1. argyrodite Cu8SiS6: HSE06 calculated direct band gap 1.89 eV, calculated density 5.10 g cm⁻³, decomposition energy ΔEd (compound minus competing phases) 5 meV per atom; vs observed: density 5.2 g/cm³ (theoretical density from X-ray cell); Cu8SiS6 (phase matching PDF 00-039-1198, Pmn21): band gap 1.84 eV (film, photoluminescence)
2. Sb8Se9S3 (space group P-1), Cr on Sb's site: the study of a defect (r²SCAN+rVV10, against HSE06's band edges) defect formation energy at mid-gap under the most favorable growth conditions 1.14 eV
3. NiSmSb2 (space group P4/nmm): r2SCAN calculated density 8.18 g cm⁻³, decomposition energy ΔEd (compound minus competing phases) 48 meV per atom, N(EF) 0.57 per eV per atom
4. Si2Se (space group Cmcm): r²SCAN+rVV10 layer exfoliation energy 18.1 meV/Å^2, exfoliation energy per unit area without the van der Waals term 4.26 meV/Å^2
5. GdTh5 (space group Cmmm): r2SCAN ΔEf 0.04 eV per atom
6. Tl2GeTeO6 (space group R3), zinc interstitial (Zn_i): the study of a defect in DD-RSH-CAM (with r²SCAN+rVV10's lattice and size correction) donor ionisation energy EC − ED calculated with DD-RSH-CAM 1.76 eV, DD-RSH-CAM energy separation between the deepest defect level and the nearer of the VBM and CBM 1.76 eV
7. ZnC2O4 (space group P2_1/c), (012)-oriented surface: r2SCAN surface energy σ 0.28 J/m²
8. CuPd3Ba4 (space group Pmm2): r²SCAN+rVV10 calculated density 6.40 g cm⁻³, decomposition energy ΔEd (compound minus competing phases) 19 meV per atom, atomisation energy per atom 3.72 eV per atom, N(EF) 0.46 per eV per atom